DFT-PBEsol gives MgCd2Zn2Te5 (I-4m2) (remark: without LO-TO splitting) a highest optical phonon frequency at Γ of 281 cm⁻¹.
DFT (r2SCAN) gives GaAlBP3 (P3m1) (under an applied pressure of 16 GPa) (remark: without LO-TO splitting) a highest optical phonon frequency at Γ of 780 cm⁻¹.
PET-OMat-S (machine-learned potential) predicts that TbCu2Al3 (P6/mmm) (remark: without LO-TO splitting) has a highest optical phonon frequency at Γ of 435 cm⁻¹.
HISS predicts that B6Ge (R-3m) (remark: without LO-TO splitting) has a highest optical phonon frequency at Γ of 1039 cm⁻¹.
DFT (r2SCAN) predicts that In5GaAs2P4 (C2) (remark: without LO-TO splitting) has a highest optical phonon frequency at Γ of 341 cm⁻¹.
DFT (r2SCAN) predicts that MgHg5Se4Te2 (P3m1) (+2% biaxial strain in the (0001) plane) (remark: without LO-TO splitting) has a highest optical phonon frequency at Γ of 237 cm⁻¹.
DFT (r2SCAN) gives zinc blende InSb (F-43m) ((001)-plane biaxial strain: +3%) (remark: without LO-TO splitting) a highest optical phonon frequency at Γ of 168 cm⁻¹. As measured, unstrained InSb (zincblende, F-43m) has a highest zone-centre phonon of 179.6 cm⁻¹ (300 K, polarized micro-Raman).
DFT-PBEsol gives In3Al2AsSb4 (R3m) ((10-10)-plane biaxial strain: -2%) (remark: without LO-TO splitting) a highest optical phonon frequency at Γ of 356 cm⁻¹.
DFT-PBEsol predicts that CsAcS2 (P63/mmc) (remark: without LO-TO splitting) has a highest optical phonon frequency at Γ of 244 cm⁻¹.
Stillinger-Weber (force field) gives CdHgSTe (R3m) (-1.2% biaxial strain in the (10-10) plane) (remark: without LO-TO splitting) a highest optical phonon frequency at Γ of 353 cm⁻¹.
DFT-PBEsol gives HfNbGe2 (R-3m) (remark: without LO-TO splitting) a highest optical phonon frequency at Γ of 268 cm⁻¹.
hybrid DFT (HSE06) predicts that Cd3Zn3SeTe5 (P3m1) (+2% strain applied along the [0001] axis) (remark: without LO-TO splitting) has a highest optical phonon frequency at Γ of 212 cm⁻¹.
DFT (LDA) predicts that InB3P2As2 (Amm2) (remark: without LO-TO splitting) has a highest optical phonon frequency at Γ of 708 cm⁻¹.
DFT-PBEsol predicts that WZnAl2 (I-4m2) (remark: without LO-TO splitting) has a highest optical phonon frequency at Γ of 361 cm⁻¹.
PET-OMat-S (machine-learned potential) predicts that La2ScAu (P4mm) (remark: without LO-TO splitting) has a highest optical phonon frequency at Γ of 161 cm⁻¹.
DFT-PBEsol gives CsYSeTe (R3m) (cell parameters taken from CsAcSeTe) (remark: without LO-TO splitting) a highest optical phonon frequency at Γ of 154 cm⁻¹.
PET-OMat-S (machine-learned potential) gives ScLiO2 (R-3m) (remark: without LO-TO splitting) a highest optical phonon frequency at Γ of 793 cm⁻¹.
hybrid DFT (HSE06) predicts that CsKTl2Pb2 (P4mm) (remark: without LO-TO splitting) has a highest optical phonon frequency at Γ of 99 cm⁻¹.
DFT-PBEsol gives GaAlNP (R3m) (at 6 GPa) (remark: without LO-TO splitting) a highest optical phonon frequency at Γ of 698 cm⁻¹.
rVV10 gives Cr2CP2 (C2/m) (on the lattice of V2CP2) (remark: without LO-TO splitting) a highest optical phonon frequency at Γ of 596 cm⁻¹.
DFT-PBEsol gives Cu3Ni3Sn2 (Fmmm) ((100)-plane biaxial strain: +3%) (remark: without LO-TO splitting) a highest optical phonon frequency at Γ of 249 cm⁻¹.
DFT-PBEsol predicts that PdSe2 (P21/c) (remark: doubtful: the cell's symmetry or starting geometry may have kept it from a lower structure; without LO-TO splitting) has a highest optical phonon frequency at Γ of 240 cm⁻¹. In experiments on PdSe2 (orthorhombic puckered pentagonal layered, Pbca), the highest zone-centre phonon is 271.5 cm⁻¹ (300 K, Raman).
PET-OMAD-S (machine-learned potential) predicts that Cd3Hg2STe4 (R3m) (remark: without LO-TO splitting) has a highest optical phonon frequency at Γ of 244 cm⁻¹.
DFT (r2SCAN) predicts that CsRbCdBe2O4 (Cm) (remark: without LO-TO splitting) has a highest optical phonon frequency at Γ of 870 cm⁻¹.